First-principles data

calcium titanium silicate (space group C2/c, No. 15) was studied in vdW-DF2, where its formation energy from the elements equals -3.33 eV atom⁻¹. In the lab, CaTiSiO5 (P21/c) shows a formation enthalpy of -2602.2 kJ/mol (298 K).
Within HSE, antifluorite sodium selenide is found to have a calculated smallest valence-to-conduction band separation at the same k-point of 2.98 eV.
Rb3Ta2AsS11 (space group Cc, No. 9) was studied in optB88-vdW, where its unit-cell parameter a equals 14.584 Å, its unit-cell parameter b equals 12.839 Å, its lattice constant c equals 9.636 Å and its angle between the a and c axes equals 99.36 deg.
potassium magnesium carbonate (space group R-3m, No. 166) was studied in rVV10, where its average volume per atom equals 12.1 A^3/atom.
Ba(IO3)2·H2O (space group C2/c, No. 15) was studied in HSE06, corrected for spin-orbit coupling, where its formation energy from the elements equals -1.00 eV atom⁻¹. Experimentally, Ba(IO3)2·H2O (C2/c) has a formation enthalpy of -1337 kJ/mol for Ba(IO3)2(H2O), or -1.155 eV/atom (monoclinic, 298 K).
Ni2SiO4 (space group Fd-3m) was studied in MS2, where its average volume per atom equals 9.3 A^3/atom. In experiments on Ni2SiO4 (Fd-3m), the volume is 9.30 Å³/atom (296 K, diffraction).
Within r2SCAN, corrected for spin-orbit coupling, wolframite indium tantalate (space group P2/c, No. 13) is found to have a formation energy from the elements of -2.63 eV atom⁻¹.
Within r2SCANh, inverse spinel NFO (space group Imma, No. 74) is found to have a formation energy from the elements of -1.77 eV atom⁻¹. As measured, NiFe2O4 (trevorite, Fd-3m) has a formation enthalpy of -1070.5 kJ/mol (298 K).
CrB-type nickel monoboride was studied in r²SCAN, where its average volume per atom equals 7.9 A^3/atom. In experiments on it, the volume is 8.02 Å³/atom (diffraction).
ferroelectric tin hypothiodiphosphate (on the r2SCAN structure) was studied in PBEsol-1/2, where its calculated band gap equals 2.99 eV.
Within PET-MAD (a learned potential that was trained on r2SCAN), at its own relaxed structure and not DFT's, zinc-blende InP (space group F-43m) is found to have an average volume per atom of 25.7 A^3/atom. As measured, it has a volume of 25.41 Å³/atom (diffraction).
Within vdW-DF2, PbFeO(BO3) (space group Pnma, No. 62) is found to have a formation energy from the elements of -1.92 eV atom⁻¹.